First-principles data

Formula	Space group	Case	Theory	Result	lab value
1T-TiSe<sub>2</sub>	-	-	r²SCAN+D4	atomic volume 22.3 A^3/atom	volume 21.80 Å³/atom (diffraction)
Ti2CN	P4/mmm	-	GGA-PBEsol	modulus of elasticity in shear 213 GPa; E-modulus 512 GPa	Ti2CN (alloy, Fm-3m): Young's modulus 430 GPa (sound velocity)
hexagonal BaPd<sub>3</sub>Cu<sub>2</sub>	P6/mmm, No. 191	(20-21) face	r²SCAN+rVV10	specific surface energy 1.49 J/m²	-
monoclinic LaSc<sub>3</sub>Te<sub>6</sub>	P2<sub>1</sub>/m, No. 11	-	r²SCAN+rVV10	theoretical electronic band gap 0.22 eV	-